B3PW91 run on monoclinic wolframite ScNbO4, point defect S_O (next to 1 Nb and 2 Sc), site fraction 1/16 finished: calculated largest energy gap near the Fermi level = 4.100 eV, calculated energy separation between the highest filled and lowest empty states = 4.100 eV [expt.: undoped ScNbO4 (monoclinic wolframite-type, P2/c): band gap 4.8 eV (powder, UV-vis diffuse reflectance)]
optB86b-vdW run on Ba3HfSn2O9 [P-3m1] finished: calculated largest energy gap near the Fermi level = 2.641 eV, calculated energy separation between the highest filled and lowest empty states = 2.641 eV
rMS-RPBEl run on Li4Ca2MgSi2N6 [C2/m], point defect Bi_Si, site fraction 1/4 finished: calculated largest energy gap near the Fermi level = 1.127 eV, calculated energy separation between the highest filled and lowest empty states = 0.686 eV
PBEsol run on CaY2SnO6 [R3] finished: calculated largest energy gap near the Fermi level = 3.540 eV, calculated energy separation between the highest filled and lowest empty states = 3.540 eV
DD-PBE0 run on SrSnO3 [Imma] finished: calculated largest energy gap near the Fermi level = 4.218 eV, calculated energy separation between the highest filled and lowest empty states = 4.218 eV [expt.: SrSnO3 (Pnma): band gap 3.93 eV]
MS0 run on Cd3HgSeTe3 [P1] finished: calculated largest energy gap near the Fermi level = 0.206 eV, calculated energy separation between the highest filled and lowest empty states = 0.206 eV
HSE06 run on ordered Cd0.75Zn0.25S0.25Te0.75 [Amm2], neutral point defect Vac_Te (next to 4 Cd), cell size N_atoms = 32 finished: calculated largest energy gap near the Fermi level = 1.732 eV, calculated energy separation between the highest filled and lowest empty states = 1.732 eV
HLE16 run on BaAl2Ti2O8 [P-3], point defect Zn_Al, site fraction 1/4 finished: calculated largest energy gap near the Fermi level = 4.076 eV, calculated energy separation between the highest filled and lowest empty states = 0.000 eV